LiAuH2 (lithium gold hydride) (R-3m, no. 166)
functional: SevenNet-0 (machine-learned potential)
formation energy: -0.18 eV per atom

At2 Cl2 Cs2 Sn1 (I4/mmm, no. 139)
functional: DFT-r2SCAN
formation energy: -1.59 eV per atom

Fe2 Ni1 Pt1 Sn4 V4 (I-4, no. 82)
functional: DFT-PBEsol
formation energy: -0.18 eV per atom

tin(II) selenide (P6_3mc, no. 186)
functional: DFT-PBEsol
formation energy: -0.29 eV per atom
experiment: SnSe (Pnma): formation enthalpy = -21.5 kcal/mol, or -0.466 eV/atom (298 K)

Cu2 Pb1 Se1 Sn1 Te3 (Ama2, no. 40)
functional: DFT-r2SCAN
formation energy: -0.21 eV per atom

Bi1 La6 O6 Sb1 (Cm, no. 8)
functional: DFT-r2SCAN
formation energy: -3.12 eV per atom

InTi4NiSe8 (indium titanium nickel selenide) (F-43m, no. 216)
functional: PET-OMat-S (machine-learned potential)
formation energy: -0.93 eV per atom

Na2BrI (P4/mmm)
functional: vdW-DF3-opt2
formation energy: -1.65 eV per atom

Ge1 Hf1 S2 Te2 (P-3m1, no. 164)
functional: DFT-r2SCAN
remark: doubtful: it includes the strain energy of another functional's geometry
formation energy: -0.52 eV per atom

Ag4 Bi3 O4 S4 Sb1 (I4mm, no. 107)
functional: DFT-PBEsol
formation energy: -0.68 eV per atom

InAlP2 (indium aluminum phosphide) (P-4m2, no. 115)
functional: DFT-PBEsol
formation energy: -0.38 eV per atom

NaInCr2O8 (C2/m)
functional: DFT-PBEsol
formation energy: -1.83 eV per atom

WFeIr6 intermetallic (P4/mmm, no. 123)
functional: DFT (LDA)
remark: doubtful: it includes the strain energy of another functional's geometry
formation energy: -0.21 eV per atom

NbW2Co4 intermetallic (I4mm, no. 107)
functional: DFT-r2SCAN
formation energy: 0.17 eV per atom

MgMnCu4Zn2 intermetallic (P4/mmm, no. 123)
functional: PET-OMat-S (machine-learned potential)
formation energy: -0.05 eV per atom

CdAlInS2Te2 (C2)
functional: AM05
remark: doubtful: it includes the strain energy of another functional's geometry
formation energy: -0.53 eV per atom

As2 Bi1 La6 P3 (C2/m, no. 12)
functional: DFT-PBEsol
formation energy: -1.44 eV per atom

NiCo3B2 (nickel cobalt boride) (Fmm2, no. 42)
functional: DFT-r2SCAN
formation energy: -0.20 eV per atom

Nb4Ru5Ag intermetallic (C2/m, no. 12)
functional: PET-MAD-S 1.6 (machine-learned potential)
formation energy: -0.15 eV per atom

Fe3Mn2 (I4/mmm)
functional: r²SCAN+rVV10
remark: doubtful: it includes the strain energy of another functional's geometry
formation energy: 0.22 eV per atom

Hf2InP (P63/mmc)
functional: mBEEF
formation energy: -0.81 eV per atom

La2RhIn4Pb2 intermetallic (I4/mmm, no. 139)
functional: r²SCAN+rVV10
remark: doubtful: it includes the strain energy of another functional's geometry
formation energy: -0.64 eV per atom

CaF2-type platinum dialuminide
functional: SCAN
formation energy: -1.17 eV per atom
experiment: formation enthalpy = -0.8706 eV/atom (quoted from the de Boer and Pretorius compilations)

V7Rh6 (R-3m)
functional: SevenNet-0 (machine-learned potential)
formation energy: -0.21 eV per atom

Ir2 Mg2 Sc1 Ti1 Zn2 (P-4m2, no. 115)
functional: rev-vdW-DF2
formation energy: -0.50 eV per atom

NbIr2 intermetallic (Cmcm, no. 63)
functional: SevenNet-0 (machine-learned potential)
remark: doubtful: it relaxed to a cell whose proportions differ from the given one's by over 8%
formation energy: -0.53 eV per atom

HfZr2NbS8 (hafnium zirconium niobium sulfide) (I4/mmm, no. 139)
functional: DFT-PBEsol
formation energy: -1.14 eV per atom

Ge5 Pb1 Se8 (C2/m, no. 12)
functional: PET-MAD-S 1.6 (machine-learned potential)
remark: doubtful: it includes the strain energy of another functional's geometry
formation energy: -0.19 eV per atom

Mg2AgGaSeO3 (Cm)
functional: DFT-PBEsol
formation energy: -1.63 eV per atom

Hf2SiNi4Ge4 (Immm)
functional: DFT-PBEsol
formation energy: -0.44 eV per atom

zinc monoselenide (P6_3/mmc, no. 194)
functional: DFT-HSE06
remark: doubtful: it includes the strain energy of another functional's geometry
formation energy: -0.53 eV per atom
experiment: ZnSe (F-43m): formation enthalpy = -163 kJ/mol

dibarium trisilicate (C2/m, no. 12)
functional: DFT-r2SCAN
formation energy: -2.98 eV per atom
experiment: Ba2Si3O8 (P21/c): formation enthalpy = -1000.2 kcal/mol, or -3.3364 eV/atom (298 K)